Computed values

PbAuI3 [C2/m] was studied in r²SCAN, where its formation enthalpy equals -0.44 eV/atom.
Within PBEsol, NiTi₂P₂ [P2₁/m] is found to have a formation enthalpy of -1.12 eV/atom.
Within PBEsol, iron thiochromite [Fd-3m] is found to have a formation enthalpy of -0.62 eV/atom. In the lab, it shows a formation enthalpy of -488 kJ/mol (at 298 K, by galvanic cell measurements).
AgSe₃S₆ [C2] was studied in PBE, where its formation enthalpy equals 0.03 eV/atom.
Within r²SCAN, Os₂LiCsO₆ [P6₃/mmc] is found to have a formation enthalpy of -1.36 eV/atom.
Within r²SCAN, Zn2SeS [P-4m2] is found to have a formation enthalpy of -0.91 eV/atom.
Within PBE, InRh₂Zr₂ [P4/mbm] is found to have a formation enthalpy of -0.71 eV/atom.
PbCdLi₂ [R3m] was studied in r²SCAN, where its formation enthalpy equals -0.26 eV/atom.
Bi₄Te₃Se₃ [R3m] was studied in r2SCAN+rVV10, where its formation enthalpy equals -0.37 eV/atom.
MgCuAl [Cmcm] was studied in r²SCAN, where its formation enthalpy equals -0.21 eV/atom.
Within r2SCAN+rVV10, Nb₂Ba₃O₈ [R-3] is found to have a formation enthalpy of -3.21 eV/atom.
EuIBr [Pnma] was studied in PBE, where its formation enthalpy equals -1.82 eV/atom.